1. Nb$_{4}$Sn$_{4}$BiSb$_{3}$ [I4mm, No. 107]: PET-OMat-S (machine-learned potential) incompressibility 101 GPa
2. Ba$_{5}$ZnCd$_{5}$ [Amm2, No. 38], +2% biaxial strain in the (001) plane: r2SCAN meta-GGA mean density of states in a window of roughly ±0.4 eV centred on E$_{F}$ 0.867 states/eV per atom, total energy per atom referenced to zero strain 3.100 meV/atom, mean in-plane normal stress in the tension-positive convention 0.707 GPa
3. K$_{2}$CuC$_{2}$O$_{6}$ [Fdd2, No. 43]: CHGNet 0.3.0 (machine-learned potential) mean atomic volume 15.0 Å3/atom [measured: volume 14.11 Å³/atom (diffraction)]
4. As$_{2}$SSe$_{2}$ [R$\bar{3}$m, No. 166], +2.4% uniaxial strain along [11-20], other dimensions held: r2SCAN+D3(BJ) calculated bandgap 0.50 eV [measured: unstrained As2SSe2 (amorphous): optical gap 1.62 eV (298 K, glass; edge at 15% transmission, 0.178 cm thick (absorption about 8 cm-1), optical transmission)]